Computed values

PET-OMAD-S (machine-learned potential) run on orthorhombic HfSnO4 (space group Pmmm, no. 47) (remark: without LO-TO splitting) finished: top zone-centre optical mode = 770 1/cm
r2SCAN meta-GGA run on SrPbMgO2ICl (space group Cm) finished: directionally averaged hole effective mass (harmonic mean) = 1.096 m_e
SOGGA run on TiFeIrIn (space group F-43m) finished: electronic density of states near the Fermi level (within about 0.2 eV) = 0.276 states/eV per atom, average band velocity magnitude at EF = 2.132 10⁵ m/s
DFT-LDA run on tetragonal Ba2RuZnN (space group P4/mmm, no. 123) finished: volume per atom = 23.5 Å3/atom
r2SCAN meta-GGA run on Mg2TaIn (space group P4/mmm) finished: density = 7.357 g/cc, mean nearest-neighbour distance = 2.986 angstrom, cell length a = 4.223 angstrom, lattice parameter c = 4.358 angstrom, mean distance d_avg of the 12 nearest atoms from the Ta site = 3.018 angstrom
SOGGA11 run on rhombohedral ZnHOF (space group R3m, no. 160), initial symmetry: Cm (No. 8) finished: volume per atom = 11.9 Å3/atom [measured: ZnHOF (Pnma): volume = 9.38 Å³/atom (diffraction)]
DFT (PBEsol) run on tetragonal ZrScAg8 (space group P4/m, no. 83) finished: longitudinal sound velocity vl (polycrystalline) = 4.350 km s⁻¹, transverse acoustic velocity vT in polycrystalline form = 2.178 km s⁻¹, θD from the mean sound velocity = 281.5 K
DFT (PBEsol) run on tetragonal AgGa2Ge (space group P4/mmm, no. 123) finished: lowest q = 0 optical phonon frequency ν_opt (minus sign if imaginary) = 27.44 1/cm
HSE06+D3(BJ) run on rhombohedral As2S2Se (space group R3m, no. 160), keeping the Sb2S2Se lattice finished: calculated minimum direct energy gap = 1.098 eV
MACE-MPA-0 (machine-learned potential) run on monoclinic Al2Ga2GeSb2Te (space group C2, no. 5) finished: enthalpy of formation = -0.16 eV/atom
DFT (PBEsol) run on orthorhombic MgHf2O5 (space group Cmcm, no. 63) finished: lowest q = 0 optical phonon frequency ν_opt (minus sign if imaginary) = 65.42 1/cm, average ε∞ = 3.832, isotropic average of the lattice thermal conductivity tensor at 300 K = 10.27 W/mK, mean phonon thermal conductivity κph at 300 K, excluding phonon-isotope scattering = 10.31 W/mK, static refractive index n(0) averaged over directions = 1.958
DFT (PBEsol) run on monoclinic Na2TlInI4 (space group P2/m, no. 10) finished: lowest q = 0 optical phonon frequency ν_opt (minus sign if imaginary) = 23.64 1/cm, average ε∞ = 4.875, static refractive index n(0) averaged over directions = 2.208
r2SCAN+D3(BJ)-ATM run on orthorhombic BaGa2S2Te2 (space group Cccm, no. 66) finished: average ε∞ = 5.823, static refractive index n(0) averaged over directions = 2.413
HSE06 hybrid DFT run on monoclinic LaAuSe2 (space group C2/m, no. 12), keeping the LaAuS2 lattice finished: calculated minimum direct energy gap = 2.037 eV
SevenNet-l3i5 (machine-learned potential) run on tetragonal Al4NiZn3 (space group P4/mmm, no. 123) (remark: without LO-TO splitting) finished: top zone-centre optical mode = 319 1/cm
HSE06 hybrid DFT run on tetragonal TaIr (space group P4/mmm, no. 123) finished: enthalpy of formation = -0.73 eV/atom
DFT-LDA run on In2Al3As2Sb3 (space group R3m), -4.5% biaxial strain in the (0001) plane finished: volume per atom = 26.3 Å3/atom
HSE06 hybrid DFT run on rhombohedral In2Al5Sb7 (space group R3m, no. 160) finished: calculated minimum direct energy gap = 1.426 eV
r2SCAN meta-GGA run on rhombohedral Ga2PSb (space group R3m, no. 160), -1.2% isotropic strain within the (0001) plane finished: cell length a = 4.052 angstrom, lattice parameter c = 40.44 angstrom, density = 5.062 g/cc, mean nearest-neighbour distance = 2.444 angstrom, shortest center-to-vertex distance in the Sb coordination polyhedron = 2.554 angstrom, longest Sb bond length in the first coordination shell = 2.651 angstrom
DFT (PBEsol) run on orthorhombic Fr3CsPt2H4 (space group Amm2, no. 38), +1.5% isotropic strain within the (100) plane finished: lowest q = 0 optical phonon frequency ν_opt (minus sign if imaginary) = 18.28 1/cm
HSE06 hybrid DFT run on tetragonal Mg3Ti2Ru (space group P4/mmm, no. 123), keeping the Mg3Sc2Ru lattice finished: electronic density of states near the Fermi level (within about 0.2 eV) = 0.804 states/eV per atom
r2SCAN+rVV10 run on Hf2Zr2As (space group P-3m1) finished: electronic density of states near the Fermi level (within about 0.2 eV) = 0.770 states/eV per atom
r2SCAN meta-GGA run on ZnIn2GeO6 (space group R3) finished: calculated minimum direct energy gap = 2.285 eV
HSE06 hybrid DFT run on orthorhombic HgSnSe (space group Cmme, no. 67), +1% isotropic strain within the (001) plane finished: calculated electronic band gap = 0.00 eV